DFT results

PBEsol run on tetragonal Ru-Cu-Al compound RuCuAl4 (No. 97), substitutional cadmium on the aluminum site (Cd_Al), doped with 6.25% cadmium finished: density of states within about 0.4 eV of the Fermi energy = 0.485 states/eV per atom
PBE run on monoclinic aluminum orthoniobate, (100) slab, thickness t = 11.6 Å (remark: doubtful: it includes the strain energy of another functional's geometry) finished: surface energy γ = 1.33 J/m^2
EAM (force field) run on trigonal Ni-Cu-Al compound NiCuAl3 (No. 164) finished: lowest q = 0 optical phonon frequency ν_opt (minus sign if imaginary) = 47.76 cm⁻¹
r2SCAN run on trigonal S2 Se3 Te1 Zn6 (No. 156), substitutional arsenic on the selenium site (As_Se) (site 1 of 3), 1 out of 9 finished: calculated energy gap between occupied and unoccupied states = 0.000 eV
PBE run on ZrRuP (Pnma) finished: density of states within about 0.4 eV of the Fermi energy = 0.546 states/eV per atom
rev-vdW-DF2 run on GeGa2Te4 (R3m), sheet, 2 layers (remark: doubtful: the k-mesh, or the interpolation on it, may be too coarse) finished: density of states within about 0.2 eV of the Fermi energy = 0.246 states/eV per atom
rev-vdW-DF2 run on monoclinic tantalum palladium selenide Ta2PdSe6 (No. 12) finished: density of states within about 0.2 eV of the Fermi energy = 0.167 states/eV per atom
PBE run on cubic aluminium nitride (AlN) (No. 225), (001) slab, thickness t = 10.1 Å finished: EA = 1.42 eV [observed: AlN (wurtzite, P63mc): electron affinity = 1.9 eV (298 K)]
PET-OMat-S (machine-learned potential) run on monoclinic zirconium tin selenide ZrSnSe4 (No. 10), 2D sheet, 1-layer slab (remark: doubtful: it includes the strain energy of another functional's geometry) finished: E_form = -0.80 eV/atom
r2SCAN run on tetragonal Lu1 Na1 S1 Se1 (No. 109), (110) slab, thickness t = 11.9 Å finished: surface energy γ = 0.74 J/m^2
PBEsol run on scheelite-type zirconium(IV) silicate finished: density ρ = 5.181 g/cc, mean nearest-neighbour (NN) spacing = 1.740 Å, lattice parameter a = 4.739 Å, cell parameter along the c axis = 10.46 Å, mean separation ⟨d⟩ between silicon and its 4 closest neighbors = 1.660 Å [observed: density = 5.16 g/cm³ (reidite, scheelite type), a = 4.776, c = 10.62 Å (diffraction)]
LDA run on L1₁-ordered PtCu, (11-20) slab, thickness t = 5.5 Å (remark: doubtful: the k-mesh, or the interpolation on it, may be too coarse) finished: density of states within about 0.2 eV of the Fermi energy = 0.724 states/eV per atom